DFT results

With DD-PBE0, we obtain for LaFBrI (space group No. 160) a theoretical band gap of 4.91 eV.
Calculations on Ca2In2Se5 (space group No. 164) with evGW@r2SCAN yield a theoretical band gap of 1.65 eV.
With HSE12s, we obtain for PdNb2S4Se2 (space group No. 12) (ε = +1% along [010], all other strain components zero) a theoretical band gap of 0.00 eV.
With HSE06 hybrid DFT, we obtain for W8NbMo (space group No. 2) (-4.5% isotropic strain within the (001) plane) a theoretical band gap of 0.00 eV.
With DSH, we obtain for Ba4MgSe5 (space group R-3m) a theoretical band gap of 3.22 eV.
Calculations on GaAl2N3 (space group No. 129) (at p = 20 GPa) with MGGAC yield a theoretical band gap of 4.12 eV. In the lab, GaAl2N3 (alloy, P63mc) shows a band gap of 4.87 eV (film, optical transmittance and reflectance).
With WC, we obtain for MgRuIn (space group No. 47) a theoretical band gap of 0.00 eV.
With DFT (PBEsol), we obtain for K2LiScI6 (space group No. 87) a theoretical band gap of 2.27 eV.
With r2SCAN+SOC, we obtain for ScZr4TiSi4 (space group No. 83) a theoretical band gap of 0.00 eV.
With DFT-LDA, we obtain for PdInSb (space group Fmmm) a theoretical band gap of 0.00 eV.
With HSE06+D3(BJ), we obtain for ordered Zr0.25Ti0.75Te2 (space group No. 166) a theoretical band gap of 0.00 eV.
Calculations on Cd2Ge2AsP3 (space group No. 5) with HSE06 hybrid DFT yield a theoretical band gap of 1.34 eV.